Simulation summary

Formula & Symmetry & Case & expt. & Functional & Remark & Result \\
\hline
NiSbSe & Pmn2_1 & - & - & rev-vdW-DF2 & - & density of states within about 0.2 eV of the Fermi level 0.581 states/eV per atom \\
CaNb2O6 & C2/m & - & CaNb2O6 (Pbcn): volume = 12.41 Å³/atom (diffraction) & r²SCAN & - & volume 13.8 Å³ per atom \\
Nb2RuTi2 & R-3m & - & - & LDA & doubtful: the cell and its end members may not have kept one structure & energy of mixing from Ti4Ru and Nb4Ru in the R-3m structure 44.09 meV/atom \\
chalcopyrite ZnGeAs2 & I-42d & - & band gap = 1.15 eV & evGW0@r²SCAN & - & computed band gap 1.22 eV \\
TaFeNiAl & F-43m & - & - & GGA-PBEsol & - & energy of formation -0.39 eV per atom \\
NiSi2 & Pnnm & - & NiSi2 (Fm-3m): formation enthalpy = -86.5 kJ/mol, or -0.299 eV/atom (298 K) & GGA-PBEsol & - & energy of formation -0.31 eV per atom \\
O3SiZn & Amm2 & on the lattice of ZnGeO3 & - & GGA-PBEsol & without LO-TO splitting & top optical phonon 906 cm⁻¹ \\
Hf2TiSSe5 & Cm & at 6 GPa & - & LDA & - & density of states within about 0.2 eV of the Fermi level 0.201 states/eV per atom \\